Simulation summary

h-boron nitride by r²SCAN+rVV10 -> length of lattice vector a 2.502 Å, cell parameter along the c axis 6.462 Å, crystallographic density Dx 2.352 g cm⁻³, average nearest-neighbor distance 1.445 Å, shortest N nearest-neighbour distance 1.445 Å, longest N bond length in the first coordination shell 1.445 Å; vs lab value: a = 2.504, c = 6.661 Å (hexagonal (h-BN)), density = 2.25 g/cm³ (hexagonal, theoretical)
Mg2Zn5STe6 [R3m] by DFT-PBEsol -> elastic constant C13 29.32 GPa, elastic constant C33 89.38 GPa, elastic constant C44 13.70 GPa, isotropic Poisson ratio (VRH) 0.329, longitudinal sound speed in the polycrystalline material 3.786 km/s, vt (polycrystal) 1.910 km/s
Al4GeHfO10 [Amm2], at 5 GPa by PET-MAD-S 1.6 (machine-learned potential) -> lowest q = 0 optical phonon frequency ν_opt (minus sign if imaginary) 126.1 cm^-1
TaP [I41md] by MACE-MPA-0 (machine-learned potential) -> volume per atom 15.5 Å³/atom
RbFeF6 [R-3m] by hybrid DFT (HSE06) (remark: without LO-TO splitting) -> ω_max(Γ) 686 cm^-1
ordered Hg0.375Zn0.625S0.625Se0.375 [P3m1], +1.2% (0001) biaxial strain by Stillinger-Weber (force field) (remark: without LO-TO splitting) -> ω_max(Γ) 445 cm^-1
AlAsSiSe [P3m1], uniaxially strained by -1% along [11-20] by optB88-vdW -> volume per atom 24.4 Å³/atom
cubic cadmium monosulfide [F-43m], uniaxially strained by +1.6% along [111] by DFT (LDA) (remark: without LO-TO splitting) -> ω_max(Γ) 244 cm^-1; vs lab value: CdS (F-43m): highest zone-centre phonon = 246 cm⁻¹ (film, 4.1 nm, 100 K, in situ resonant Raman)
KZn4P2As [P4/mmm] by MACE-MPA-0+D3(BJ) (machine-learned potential) -> elastic constant C44 10.91 GPa, isotropic Poisson ratio (VRH) 0.347, longitudinal sound speed in the polycrystalline material 3.965 km/s, vt (polycrystal) 1.919 km/s, θD from the mean sound velocity 234.7 K
ordered In0.25Ga0.5Al0.25As [I-42m] by revM06 -> calculated minimum vertical band gap 2.817 eV
CoWP2 [P63/mmc] by DFT-PBEsol -> density of electronic states g(E) within roughly 0.2 eV on either side of the Fermi level 0.468 states/eV per atom
CoInSi [P21/m], +1% (010) biaxial strain by hybrid DFT (HSE06) -> density of electronic states g(E) within roughly 0.2 eV on either side of the Fermi level 0.412 states/eV per atom, E(ε) − E(0) 1.776 meV per atom, avg. in-plane stress (+ = tension) 1.853 GPa
chalcopyrite MgSiAs2 [I-42d], -1% biaxial strain in the (110) plane by DFT-PBEsol (remark: without LO-TO splitting) -> ω_max(Γ) 396 cm^-1
Ru4NiPt3P4 [P-43m] by SevenNet-0 (machine-learned potential) (remark: without LO-TO splitting) -> ω_max(Γ) 353 cm^-1
ZrGeSb [P4/nmm], +2% uniaxial strain along [001], other dimensions held by DFT-PBEsol -> lowest q = 0 optical phonon frequency ν_opt (minus sign if imaginary) 96.83 cm^-1
In6S2Se2Te5 [C2/m] by vdW-DF-cx -> density of electronic states g(E) within roughly 0.4 eV on either side of the Fermi level 0.262 states/eV per atom